{"compound": "KFeSe2", "space_group": "C2/c, monoclinic", "method": "GGA-PBE", "calculated minimum vertical gap between the valence and conduction bands [eV]": 0.67}
{"compound": "NaPdZr2F11", "space_group": "C2/m", "method": "GGA-PBE", "average volume per atom [Å3/atom]": 15.6, "measured": "volume = 14.82 Å³/atom (diffraction)"}
{"compound": "Rb2NiPdF6", "space_group": "P4/mmm, tetragonal", "method": "r²SCAN+U", "theoretical density [g/cm³]": 5.08, "formation energy with respect to competing phases [meV/atom]": 7}
{"compound": "(001)-oriented Li5Nd4LuSe2S8 surface", "space_group": "P-1, triclinic", "system": "another cut", "method": "r²SCAN", "surface formation energy [J m⁻²]": 0.76}
{"compound": "Rb3Li2Mn3O8", "space_group": "C2/m, monoclinic", "method": "r²SCAN+U", "remark": "the magnetic order is undecided", "net magnetic moment μ [μB per atom]": 0.12}
{"compound": "NaCaAl4", "space_group": "F-43m, cubic", "method": "r²SCAN", "formation energy with respect to competing phases [meV/atom]": 21}
{"compound": "LiLuTeSe", "space_group": "R3m, rhombohedral", "method": "HSE", "average volume per atom [Å3/atom]": 24.9}
{"compound": "K2PtI4", "space_group": "P4/mmm, tetragonal", "method": "r²SCAN+rVV10", "theoretical density [g/cm³]": 4.58, "formation energy with respect to competing phases [meV/atom]": 45, "E_coh per atom [eV atom⁻¹]": 2.97}
{"compound": "K2MnP", "space_group": "P4/nmm", "method": "r²SCAN", "site magnetic moment (max.) [μB]": 3.77, "Js [T]": 0.00, "absolute spin polarisation at the Fermi level [%]": 0.0, "min(E_non-FM) − EFM [meV per magnetic atom]": -403}
{"compound": "BaGd2O4", "space_group": "Fd-3m", "method": "r²SCAN", "formation energy [eV atom⁻¹]": -3.45}
{"compound": "La2CrO6", "space_group": "I-42m", "method": "GGA-PBE", "theoretical density [g/cm³]": 4.90, "formation energy with respect to competing phases [meV/atom]": 35, "E_coh per atom [eV atom⁻¹]": 6.28}
{"compound": "Heusler Co2NbAl", "space_group": "Fm-3m", "method": "r²SCAN", "net magnetic moment μ [μB per atom]": 0.50, "measured": "saturation moment per atom = 0.338 μB (at 4.2 or 5 K)"}
{"compound": "Ba3Sc4O9", "space_group": "R-3, rhombohedral", "method": "HSE", "calculated band gap [eV]": 5.09}
{"compound": "γ-Er2Si2O7", "method": "HSE", "remark": "4f levels left out", "calculated minimum vertical gap between the valence and conduction bands [eV]": 6.77}
{"compound": "MgCoH7", "space_group": "C2/c", "method": "GGA-PBEsol", "formation energy [eV atom⁻¹]": -0.07}
{"compound": "SrCeN2", "space_group": "I4_1/amd, tetragonal", "method": "r²SCAN", "calculated band gap [eV]": 0.97}
{"compound": "W8B2C7", "space_group": "R-3m, rhombohedral", "method": "r²SCAN", "formation energy [eV atom⁻¹]": -0.19}
{"compound": "Mg2HgF6", "space_group": "Pmn2_1, orthorhombic", "method": "r²SCAN", "formation energy [eV atom⁻¹]": -3.06}
{"compound": "TiFe6Ga6", "space_group": "P6/mmm", "method": "r²SCAN", "site magnetic moment (max.) [μB]": 2.53, "Js [T]": 0.88, "absolute spin polarisation at the Fermi level [%]": 6, "min(E_non-FM) − EFM [meV per magnetic atom]": 6}
{"compound": "LaMoN3", "space_group": "R3c", "method": "r²SCANh", "calculated minimum vertical gap between the valence and conduction bands [eV]": 2.39, "theoretical density [g/cm³]": 7.04, "formation energy with respect to competing phases [meV/atom]": 8}
{"compound": "RbBr3", "space_group": "P6_222, hexagonal", "method": "r²SCAN", "theoretical density [g/cm³]": 3.48, "formation energy with respect to competing phases [meV/atom]": 134, "E_coh per atom [eV atom⁻¹]": 2.12}
{"compound": "Fe3Ti4O13", "space_group": "Cm, monoclinic", "method": "r²SCAN+U", "net magnetic moment μ [μB per atom]": 0.25}
{"compound": "MgIn2Te4", "space_group": "I-42m", "method": "HSE", "net magnetic moment μ [μB per atom]": 0.00}
{"compound": "CuBe2AsS", "space_group": "P4/nmm, tetragonal", "method": "r²SCAN+rVV10", "formation energy [eV atom⁻¹]": -0.39}